LiO2 (Fm-3m): theory against experiment

Volume
- calculated, DFT-r2SCAN: 7.945 Å³/atom
- calculated, HSEsol: 7.506 Å³/atom
- calculated, DFT (LDA): 7.489 Å³/atom
- calculated, DFT-HSE06: 7.79 Å³/atom
- calculated, MACE-MPA-0 (machine-learned potential): 10.1 Å³/atom
- calculated, DFT-PBEsol: 7.862 Å³/atom
- experiment: 8.59 Å³/atom (diffraction)

Lattice constant a
- calculated, DFT-r2SCAN: 4.568 Å
- experiment: 4.689 Å (diffraction)